DFT results

Ga₃BP₄ (No. 215) by DFT-PBEsol → volume 17.7 Å³ per atom
IrO2 (P42/mnm), +2.4% biaxial strain in the (001) plane by DFT-r2SCAN → volume 11.0 Å³ per atom [experimental value: unstrained IrO2 (P42/mnm): volume 10.68 Å³/atom (diffraction)]
SrAg₅ (No. 191) by DFT-PBEsol → volume 20.8 Å³ per atom [experimental value: volume 21.29 Å³/atom (diffraction)]
full-Heusler HfNi2Sn (Fm-3m) by DFT-PBEsol → volume 14.8 Å³ per atom [experimental value: volume 15.19 Å³/atom (diffraction)]
hcp lithium (No. 194), -3% uniaxial strain along [0001] by PET-MAD-S 1.6 (machine-learned potential) → volume 20.7 Å³ per atom [experimental value: unstrained Li (P63/mmc): volume 21.34 Å³/atom (78 K, diffraction)]
elpasolite cesium silver bismuth chloride by DFT-PBEsol → volume 30.4 Å³ per atom [experimental value: volume 31.43 Å³/atom (293 K, diffraction)]
KLiSe (No. 129) by PET-OMat-S (machine-learned potential) → volume 24.9 Å³ per atom [experimental value: volume 24.62 Å³/atom (diffraction)]
sodium azide (No. 166), at 10 GPa by DFT-r2SCAN → volume 11.4 Å³ per atom
InGa₂As₃ (No. 119) by PET-OMAD-S (machine-learned potential) → volume 24.5 Å³ per atom
sodium telluride (No. 225), at 6 GPa by DFT-PBE → volume 26.8 Å³ per atom [experimental value: Na2Te (Fm-3m) at ambient pressure: volume 32.60 Å³/atom (diffraction)]
SiGe (P-6m2), -1.2% biaxial strain in the (10-10) plane by GFN1-xTB (tight binding) → volume 22.8 Å³ per atom
Si2GeSn (Fmm2), -1.5% uniaxial strain along [010] by PET-OMat-S (machine-learned potential) → volume 25.9 Å³ per atom